Computed values

trigonal TiTa₂SiC₄ (No. 156) by HSE06 (remark: without LO-TO splitting) -> highest Γ-point phonon frequency 744 cm-1
tetragonal Co₄FeGe₃ (No. 123) by HSE06 -> ΔHf -0.1 eV/atom
BaZn2AgGa (I4mm) by OFR2 -> atomic volume 22 Å3/atom
orthorhombic SnAg (No. 63) by r²SCAN -> atomic volume 22 Å3/atom
monoclinic Mg₅CaSe₆ (No. 8) by MACE-MPA-0 (machine-learned potential) -> B0 46 GPa
rhombohedral AcRbSeTe (No. 160) by optB88-vdW -> ΔHf -1.7 eV/atom
Ti6Mn4CoPd (I4/mmm) by r²SCAN -> lowest optical phonon frequency at Γ (imaginary shown as negative) 93.14 cm-1
tetragonal Sc₂SrS₄ (No. 97) by PET-MAD-S 1.6+D3(BJ) (machine-learned potential) -> atomic volume 25 Å3/atom [experimental value: Sc2SrS4 (Pnma): volume = 21.44 Å³/atom (diffraction)]
tetragonal AlIn₂P₂As (No. 119) by r²SCAN -> mass per unit volume 4.421 g/cc, mean nearest-neighbor separation 2.490 angstrom, lattice parameter a 4.111 angstrom, lattice constant c 17.49 angstrom, average In-site bond length (4 nearest neighbors) 2.580 angstrom
cubic LiRb₂SbCl₆ (No. 225) by GW (G₀W₀@r²SCAN) -> calculated smallest direct gap 5.311 eV
tetragonal Zn₂LaMg₂ (No. 139), -2% biaxial strain in the (110) plane by LDA -> density of states N(E) averaged over approximately EF ± 0.2 eV 0.893 states/eV per atom, E_strained − E_unstrained 5.697 meV per atom, average in-plane normal stress (+ tensile, − compressive) -1.970 GPa
In4GeO8 (C2/m) by PBEsol (remark: without LO-TO splitting) -> highest Γ-point phonon frequency 694 cm-1
La2Ba2S3OCl2 (Pm) by PBEsol -> mean distance between the Ba site and its first-shell neighbors 2.931 angstrom
WMo2VC4 (Pmm2) by PBEsol -> room-temperature resistivity 23 micro-ohm cm
hcp aluminium, +1.2% shear strain between [1-100] and [0001] by PBEsol (remark: without LO-TO splitting) -> highest Γ-point phonon frequency 319 cm-1
BiO2 (C2/c), +1% uniaxial strain along [001] by HSE06 -> calculated energy band gap 2.2 eV [experimental value: unstrained BiO2 (C2/c): optical gap = 2.0 eV (at an unstated temperature)]